DFT results

Within HSE06, Sn4TeSe3 (space group Pm, monoclinic) is found to have a computed lowest direct bandgap of 1.10 eV and a computed Eg (with SOC) of 0.69 eV.

Within HSE06, Fe2GeO5 (space group P-1) is found to have a computed lowest direct bandgap of 3.25 eV, a mass per unit volume of 4.97 g/cc and a formation energy ΔEcp relative to the most competing phases of 18 meV per atom.

Within HSE06, SrSbO3 (space group P21/c) is found to have a computed lowest direct bandgap of 2.95 eV, a mass per unit volume of 6.00 g/cc and a formation energy ΔEcp relative to the most competing phases of 143 meV per atom.

Within HSE06, HfVO4 (space group C2/m) is found to have a computed lowest direct bandgap of 3.18 eV and a computed Eg (with SOC) of 3.15 eV.

Experiment gives YInO3 (P63cm) a band gap of 3.8 eV (powder, diffuse reflectance edge). Within HSE06, YInO3 (space group R-3) is found to have a computed lowest direct bandgap of 4.91 eV and a computed Eg (with SOC) of 4.61 eV.

Within HSE06, M'-fergusonite HoTaO4 (remark: 4f levels left out) is found to have a computed lowest direct bandgap of 6.13 eV.

BaBPO5 (space group P3221) was studied in HSE06, where its computed lowest direct bandgap equals 7.53 eV.

Within HSE06, Th(TeO3)2 (space group P2_1/c, monoclinic) is found to have a computed lowest direct bandgap of 5.06 eV.

CsCuPtSe5 (space group P2_1/m, monoclinic) was studied in HSE06, where its computed lowest direct bandgap equals 2.06 eV.

Within HSE06, Ba2Ca2Bi3 (space group C2/m, monoclinic) is found to have a computed lowest direct bandgap of 0.97 eV and a computed Eg (with SOC) of 0.59 eV.

CuMg2GaTe4 (space group I-42m) was studied in HSE06+D3, where its computed lowest direct bandgap equals 2.11 eV, its computed Eg (with SOC) equals 1.79 eV, its mass per unit volume equals 4.94 g/cc and its formation energy ΔEcp relative to the most competing phases equals 66 meV per atom.

Measurements on HfO2 (phase not stated) find a smallest direct gap of 5.9 eV and a density of 10.2 g/cm³. Within HSE06, HfO2 (space group Pbcn, orthorhombic) is found to have a computed lowest direct bandgap of 6.45 eV, a mass per unit volume of 9.49 g/cc and a formation energy ΔEcp relative to the most competing phases of 22 meV per atom.

Within HSE06, Ba4Ge2Te5Se3 (space group P1, triclinic) is found to have a computed lowest direct bandgap of 1.52 eV and a computed Eg (with SOC) of 1.38 eV.

Measurements on Zn3InGaO6 (amorphous) find an optical gap of 2.95 eV (298 K, nominal target composition, film Zn content differs, Tauc plot). Zn3InGaO6 (space group R3m, rhombohedral) was studied in HSE06, where its computed lowest direct bandgap equals 2.80 eV, its computed Eg (with SOC) equals 2.79 eV, its mass per unit volume equals 6.10 g/cc and its formation energy ΔEcp relative to the most competing phases equals 12 meV per atom.

Measurements on InAs (cubic, F-43m) find a density of 5.67 g/cm³ (298 K). Measurements on InAs (wurtzite, P63mc) find a band gap of 0.48 eV (nanostructure, 10 K, polarized photocurrent spectroscopy). WZ InAs was studied in r²SCANh, where its computed lowest direct bandgap equals 0.58 eV, its mass per unit volume equals 5.58 g/cc and its formation energy ΔEcp relative to the most competing phases equals 6 meV per atom.

Within HSE06, ZnIn2SnP4 (space group I-42m) is found to have a computed lowest direct bandgap of 1.49 eV, a mass per unit volume of 4.61 g/cc and a formation energy ΔEcp relative to the most competing phases of 7 meV per atom.

Hg2Cd3SeS4 (space group Cm, monoclinic) was studied in HSE06, where its computed lowest direct bandgap equals 1.14 eV and its computed Eg (with SOC) equals 1.11 eV.

Measurements on BiSb3Te6 (alloy, R-3m) find a band gap of 0.17 eV (FTIR absorption edge). BiSb3Te6 (space group R3m, rhombohedral) was studied in HSE06+D3, where its computed lowest direct bandgap equals 0.27 eV, its computed Eg (with SOC) equals 0.07 eV, its mass per unit volume equals 7.22 g/cc and its formation energy ΔEcp relative to the most competing phases equals 1 meV per atom.

Within HSE06, Li2TcF6 (space group P-31m, trigonal) is found to have a computed lowest direct bandgap of 4.48 eV and a computed Eg (with SOC) of 4.42 eV.

NiSnO3 (space group R3c, rhombohedral) was studied in r²SCAN+U, where its computed lowest direct bandgap equals 2.13 eV.

MgZrO3 (space group P2_1/c, monoclinic) was studied in HSE06, where its computed lowest direct bandgap equals 5.95 eV.

Within HSE06, SrCa(O2)2 (space group C2) is found to have a computed lowest direct bandgap of 5.70 eV.

BaGe2O5 (space group Cmce, orthorhombic) was studied in HSE06, where its computed lowest direct bandgap equals 3.98 eV.

Cd3Zn2TeSe4 (space group Imm2, orthorhombic) was studied in HSE06, where its computed lowest direct bandgap equals 1.28 eV.